Simulation summary

Within PBEsol, a sheet of Bi2BrCl5 (remark: doubtful) is found to have an E_vac − E_CBM of 4.34 eV.

Within r²SCAN, Ga substituting for Ge in Mg2TiGeO6 (space group R3) (1 in 4) is found to have an energy of substitution of 1.90 eV.

orthorhombic CrWB2(010) (space group Amm2, #38) (film thickness 7.6 Å) was studied in PBE (remark: doubtful), where its D(E) averaged from about 0.2 eV below to about 0.2 eV above EF equals 0.742 states/eV per atom.

A sheet of In5GaTe3Se3 (space group Cm) (1 layer) was studied in PBE0@PBE, where its theoretical VBM–CBM gap equals 2.84 eV.

Within PBEsol, orthorhombic SiO2(110) (space group C222_1, #20) (film thickness 13.1 Å) is found to have a surface energy of 1.69 J/m2. Experimentally, SiO2 (amorphous, fused silica) has a mean surface energy of 0.3 J/m² (approximate, solid-vapour).

tetragonal CoAg2Cu(110) (space group P4mm, #99) (film thickness 7.7 Å) was studied in LDA, where its E_vac − EF equals 4.77 eV.

α-quartz GeO2(0001) (film thickness 5.8 Å) was studied in r²SCAN, where its E_vac − E_CBM equals 6.06 eV.

orthorhombic SnSiO4(010) (space group Cmmm, #65) (film thickness 9.7 Å) was studied in PBEsol, where its theoretical VBM–CBM gap equals 1.31 eV.

Within PBEsol, the Ge_{Sb} defect in a sheet of Bi2Sb2SeTe5 (sublattice concentration 1/4) is found to have an a of 4.206 angstrom, a cell length b of 7.296 angstrom, a separation of the outermost nuclei along the surface normal of 7.483 angstrom, an average distance from the dopant site to its 6 nearest neighbors of 2.915 angstrom and a relative change in area per atom of -1.513 %.

A sheet of AlP was studied in LDA, where its E_vac − E_CBM equals 3.23 eV.

Within PET-MAD-S 1.6 (machine-learned potential), the V_{O}× defect in tetragonal RuO2 (space group P4_2/mnm, #136) (supercell of 24 atoms, under ruthenium-rich conditions) is found to have a formation enthalpy of 2.11 eV.

Within PBEsol, wurtzite GaN is found to have a mean atomic volume of 11.4 A^3/atom. Experiment gives it a volume of 11.52 Å³/atom (diffraction).